Computed values

compound & symmetry & method & remark & calculated electronic band gap [eV] & experimental value \\
\hline
thallium samarium molybdenum oxide TlSmMo2O8 & Pbcn, No. 60 & HSE & 4f levels left out & 4.3 & - \\
Au2SnBi intermetallic & Pm, No. 6 & r²SCAN & - & 0.0 & - \\
niobium boride Nb2B & I4/mcm, No. 140 & r²SCAN & - & 0.0 & - \\
zinc thioindate & P-42m, No. 111 & HSE & - & 2.5 & ZnIn2S4 (hexagonal layered, P63mc): band gap 2.29 eV (powder, UV-Vis diffuse reflectance) \\
BaZnMoF7 & P21/c & HSE & - & 4.5 & - \\
CCuNa3O7P & P2_1/m, No. 11 & HSE & - & 4.1 & - \\
Fe2O8P2Sr & P2_1/c, No. 14 & HSE & - & 4.0 & - \\
CoAlPaO6 & P312 & r2SCAN+U & - & 1.7 & - \\
Sc4NbCo5 intermetallic & P4/mmm, No. 123 & r²SCAN & - & 0.0 & - \\
protactinium zirconium selenide Pa2ZrSe6 & C2/m, No. 12 & HSE & - & 1.2 & - \\
C2H5N5 & P3_1, No. 144 & HSE & - & 6.7 & - \\
rubidium zirconium oxide Rb2Zr6O13 & C2/m, No. 12 & r²SCAN & - & 5.0 & - \\
sodium copper sulfide NaCuS2 & Pnnm, No. 58 & HSE & - & 1.4 & - \\
Fr2I6KSb & Fm-3m, No. 225 & r2SCAN+rVV10 & - & 2.6 & - \\
Sr3Ca12Ag intermetallic & P4/mmm, No. 123 & r²SCAN & - & 0.0 & - \\
SeSr5Te4 & I4/mmm, No. 139 & HSE & - & 2.5 & - \\
Ni2MnSe6 & C2/m & HSE & - & 0.0 & - \\
FeTi5(PO4)6 & P1 & HSE & - & 1.3 & - \\
Na2ZnSbH & P21/m & HSE & - & 2.0 & - \\
Sc3PdZn2 intermetallic & P-3m1, No. 164 & r²SCAN & - & 0.0 & - \\
Ca3LuTi4O12 & Pm & HSE & - & 0.0 & - \\
Ag4Ni3O10Sb2 & C2/m, No. 12 & HSE & - & 2.0 & - \\
lead cerium chloride Pb2CeCl8 & C2/m, No. 12 & HSE & - & 2.5 & - \\
Cs3TlNp2Se6 & C2/m & r2SCAN+rVV10 & - & 0.6 & - \\